| compound | space group | system | method | volume [Å³/atom] | expt. |
|---|---|---|---|---|---|
| AgHg2AlSe4 | I-42m | - | r2SCAN meta-GGA | 27.0 | - |
| C₄H₁₀Cl₂N₁₀Zn | C2/c, monoclinic | +3.6% biaxial strain parallel to (001) | r2SCAN+D3(BJ) | 11.2 | unstrained C4H10Cl2N10Zn (C2/c): volume = 11.06 Å³/atom (120 K, diffraction) |